First-principles data

Within r2SCAN, the Ge2Sn (11-20) surface [P-3m1] (hydrogen-terminated film, 4.3 Å thick) is found to have a computed E_g (direct) of 2.063 eV.
Within r2SCAN, the Ca3Cu2O4Cl2 (101) surface [I4/mmm] (7.6 Å thick film) is found to have an E_vac − E_F of 5.4 eV.
In experiments on MoTe2 (P63/mmc), the ionisation energy is 4.9 eV ((0001) face, photoemission). Within LDA, an ultrathin sheet of 3R-MoTe2 [R3m] (layer count 3) (remark: doubtful) is found to have a valence band maximum below the vacuum level of 4.2 eV.
Within PBEsol, FeNiP [P-62m] is found to have a lattice constant a of 5.704 Å and a c of 3.366 Å.
ZrSnS4 [P2/m] was studied in LDA, where its lowest Γ-point phonon frequency excluding acoustic modes (imaginary reported as negative) equals 45.14 1/cm.
AuCuSn2 [P-3m1] was studied in PET-MAD-S 1.6 (machine-learned potential) (remark: without LO-TO splitting), where its ω_max(Γ) equals 204 1/cm.
Neutral iron on the bismuth site (FeBi) in rhombohedral BiFeO3 (30 atoms per supercell, pure elements as reference) was studied in LDA (remark: doubtful: it includes the strain energy of another functional's geometry), where its E_form equals 1.4 eV.
Within MACE-MPA-0 (machine-learned potential), the CoFe (100) surface [C2/m] (8.5 Å thick film) is found to have a surface energy σ of 2.6 J/m².
The (010) surface of ZrTiSi2 [Pmc21] (10.3 Å film) was studied in PBEsol, where its mean nearest-neighbor separation equals 2.507 Å, its separation of the film's two opposite outermost atomic planes equals 9.261 Å and its smallest interatomic separation equals 2.375 Å.
Within LDA, the Ti2GeSi3 (100) surface [C2] (4.2 Å thick film) (remark: doubtful: it includes the strain energy of another functional's geometry) is found to have a surface energy σ of 1.8 J/m².
When the (110) surface of ZnTe (F-43m) is measured, the ionisation energy is 5.75 eV ((110) face). Within LDA, the sphalerite ZnTe (110) surface (13.1 Å thick film) is found to have a valence band maximum below the vacuum level of 5.4 eV.
Within LDA, the Hf4CN (010) surface [Cmmm] (3.8 Å thick film) is found to have a density of states N(E) averaged over approximately E_F ± 0.2 eV of 0.940 states/eV per atom.
Gallium replacing silicon (GaSi) (site 1 of 5) in GeSi5C5Sn [P3m1] (1 out of 20) was studied in vdW-DF-C09 (remark: doubtful: it includes the strain energy of another functional's geometry), where its substitutional energy equals 0.5 eV.
Experiment gives Si3N4 (phase not stated) a mean surface energy of 1.8 J/m² (clean powder). Within PBE+D3, the (0001) surface of beta-Si3N4 [P63/m] (7.3 Å film) (remark: doubtful: it includes the strain energy of another functional's geometry) is found to have a surface energy σ of 2.9 J/m².
Within GFN1-xTB (tight binding), arsenic replacing selenium (AsSe) (site 6 of 6) in SnPt3S2Se6 [P3m1] (1 out of 24) is found to have a density of states N(E) averaged over approximately E_F ± 0.4 eV of 0.264 states/eV per atom.
Within RPBE, the CoIr2 (0001) surface [P-3m1] (12.7 Å thick film) (remark: doubtful: it includes the strain energy of another functional's geometry) is found to have a surface energy σ of 1.6 J/m².
A neutral yttrium vacancy (VY) (site 1 of 2) in Y2ScAlN4 [P2/m] (32 atoms per supercell) was studied in PBEsol, where its average outward relaxation of the first-neighbor shell around the defect equals 0.162 Å and its maximum host-atom displacement equals 0.171 Å.
Within PBE, Si3GeN4O2 [P1] is found to have a cell volume per atom of 13 Å^3/atom.
Within PBE, vanadium replacing titanium in TiSi2TaC4 [P3m1] (1 out of 4) (remark: doubtful: the average over energy may be far from the value at the Fermi level itself, and can even change the other way) is found to have a density of states N(E) averaged over approximately E_F ± 0.4 eV of 0.276 states/eV per atom.
Within EAM (force field), the PtNiCu2 (010) surface [Cm] (4.0 Å thick film) is found to have a surface energy σ of 2.4 J/m².
Within r2SCAN, In6As3SbP2 [P31m] is found to have a ΔE_f of -0.3 eV atom⁻¹.
Experiment gives TaB (Cmcm) a work function of 2.9 eV. Within r2SCAN, the (001) surface of TaB [Cmcm] (4.7 Å film) is found to have an E_vac − E_F of 3.9 eV.
Within HSEsol, a neutral Al-on-Cu antisite in 2H-CuAlO2 [P63/mmc] (under -2.4% of biaxial strain in the (0001) plane, 32-atom cell) (remark: doubtful: the step to a band edge, which was taken from another method's bands, may not hold here) is found to have a computed E_LUMO − E_HOMO of 0.074 eV.
Al5SbP3As [P1] was studied in PBE, where its mean Sb–neighbor distance (4 nearest neighbors) equals 2.644 Å.